Simulation summary

Compound; Symmetry; Case; Functional; Remark; Highest zone-center phonon [cm-1]; measured
K2PdS2; Immm; -; PBEsol; without LO-TO splitting; 323; -
ZnAl2S4; P-42m, No. 111; -; r2SCAN; without LO-TO splitting; 478; -
TaNi2Si2; I4/mmm, No. 139; -; vdW-DF2; without LO-TO splitting; 504; -
Cd4SSe3; R3m; -; LDA; without LO-TO splitting; 281; -
BaSc2AgZn; I4mm, No. 107; -; r2SCAN; without LO-TO splitting; 183; -
YNbO4; F-43m, No. 216; -; HSE06; without LO-TO splitting; 975; YNbO4 (M fergusonite (monoclinic), C2/c): highest zone-centre phonon = 832 cm⁻¹ (Raman-active modes only, Raman spectroscopy)
Ba2Cd2Au4LiZn; C222; -; r2SCAN; without LO-TO splitting; 252; -
Zn2LaPtGa; I4mm, No. 107; -; PET-MAD-S 1.6 (machine-learned potential); without LO-TO splitting; 205; -
InGa2Al2As5; Imm2, No. 44; -; r2SCAN; without LO-TO splitting; 359; -
SrAg2O2; I41/amd, No. 141; -; HSE06; without LO-TO splitting; 540; -
Co4AlIn2Ge; Pmmm, No. 47; biaxially strained by +1.5% in the (001) plane; CHGNet 0.3.0 (machine-learned potential); without LO-TO splitting; 264; -
rocksalt CdO; -; uniaxially strained by -0.8% along [001]; r2SCAN; without LO-TO splitting; 286; unstrained CdO (rocksalt, Fm-3m): highest zone-centre phonon = 262 cm⁻¹ (infrared measurements)
NbO; Pm-3m; +1% biaxial strain in the (110) plane; PBEsol; without LO-TO splitting; 500; -
LuNbO4; Pban; -; r2SCAN; without LO-TO splitting; 786; -
Hf3SnC; Pm-3m, No. 221; -; PET-OMat-S (machine-learned potential); without LO-TO splitting; 532; -
CdB2GeO6; R-3, No. 148; -; PBEsol; without LO-TO splitting; 1226; -